Boltzmann equation in r²SCAN gives chalcopyrite copper aluminum diselenide (I-42d) a share of the lattice thermal conductivity that is tunnelling between modes at 300 K by the Boltzmann equation in r2SCAN of 1.96 %, a ratio of the best direction's lattice thermal conductivity to the worst's at 300 K by the Boltzmann equation in r2SCAN of 1.09, a lattice thermal conductivity in its worst direction at 300 K by the Boltzmann equation in r2SCAN of 5.56 W/(m K), a mean width of the phonons, as a share of their frequency, at 300 K by the Boltzmann equation in r2SCAN of 1.75 % and a mean lattice thermal conductivity in r2SCAN at 300 K of 5.7 W/(m K).
Boltzmann equation in r²SCAN predicts that silver zinc gallium telluride (AgZnGaTe3) (Cm) has a share of the lattice thermal conductivity that is tunnelling between modes at 300 K by the Boltzmann equation in r2SCAN of 2.07 %, a ratio of the best direction's lattice thermal conductivity to the worst's at 300 K by the Boltzmann equation in r2SCAN of 1.31, a lattice thermal conductivity in r2SCAN at 300 K in the worst direction of 2.71 W/(m K), a mean width of the phonons, as a share of their frequency, at 300 K by the Boltzmann equation in r2SCAN of 2.05 % and a mean lattice thermal conductivity at 300 K by the Boltzmann equation in r2SCAN of 3.08 W/(m K).
Boltzmann equation in r²SCAN gives Ca2V2O7 (calcium pyrovanadate) (P-1) a share of the lattice thermal conductivity that is tunnelling between modes at 300 K by the Boltzmann equation in r2SCAN of 44.21 %, a ratio of the lattice thermal conductivity in r2SCAN at 300 K in the best direction to that in the worst of 1.36, a lattice thermal conductivity in r2SCAN at 300 K in the worst direction of 1.23 W/(m K), a mean width of the phonons, as a share of their frequency, in r2SCAN at 300 K of 3.8 % and a mean lattice thermal conductivity at 300 K by the Boltzmann equation in r2SCAN of 1.43 W/(m K).
Boltzmann equation in r²SCAN gives samarium thallium telluride (Sm2TlTe) (Cmcm) a share of the lattice thermal conductivity that is tunnelling between modes at 300 K by the Boltzmann equation in r2SCAN of 2.00 % and a mean width of the phonons, as a share of their frequency, at 300 K by the Boltzmann equation in r2SCAN of 0.90 %.
Boltzmann equation in r²SCAN gives wurtzite AlN (P63mc) a share of the lattice thermal conductivity that is tunnelling between modes at 300 K by the Boltzmann equation in r2SCAN of 0.00 %, a ratio of the best direction's lattice thermal conductivity to the worst's at 300 K by the Boltzmann equation in r2SCAN of 1.12, a lattice thermal conductivity in r2SCAN at 300 K in the worst direction of 311.6 W/(m K), a mean width of the phonons, as a share of their frequency, at 300 K by the Boltzmann equation in r2SCAN of 0.20 % and a mean lattice thermal conductivity at 300 K by the Boltzmann equation in r2SCAN of 336.94 W/(m K). In the lab, it shows a thermal conductivity of 285 W/(m K) (295 K).
Boltzmann equation in r²SCAN gives spinel cobalt manganite a share of the lattice thermal conductivity that is tunnelling between modes at 300 K by the Boltzmann equation in r2SCAN of 3.16 % and a mean width of the phonons, as a share of their frequency, at 300 K by the Boltzmann equation in r2SCAN of 1.51 %.
Boltzmann equation in r²SCAN predicts that ZnAl2Te4 (I-4) has a share of the lattice thermal conductivity that is tunnelling between modes at 300 K by the Boltzmann equation in r2SCAN of 0.59 %, a ratio of the best direction's lattice thermal conductivity to the worst's at 300 K by the Boltzmann equation in r2SCAN of 1.09, a lattice thermal conductivity in its worst direction at 300 K by the Boltzmann equation in r2SCAN of 6.02 W/(m K), a mean width of the phonons, as a share of their frequency, at 300 K by the Boltzmann equation in r2SCAN of 0.73 %, a mean lattice thermal conductivity at 300 K by the Boltzmann equation in r2SCAN of 6.21 W/(m K) and a mean lattice thermal conductivity in r2SCAN at 300 K in grains of 20 nm of 1.6 W/(m K).
Boltzmann equation in r²SCAN+rVV10 predicts that CdGeN2 (cadmium germanium nitride) (Pna21) has a share of the lattice thermal conductivity that is tunnelling between modes at 300 K by the Boltzmann equation in r2SCAN of 0.00 %, a ratio of the best direction's lattice thermal conductivity to the worst's at 300 K by the Boltzmann equation in r2SCAN of 1.23, a lattice thermal conductivity in its worst direction at 300 K by the Boltzmann equation in r2SCAN of 23.55 W/(m K), a mean width of the phonons, as a share of their frequency, at 300 K by the Boltzmann equation in r2SCAN of 0.70 % and a mean lattice thermal conductivity at 300 K by the Boltzmann equation in r2SCAN of 26.85 W/(m K).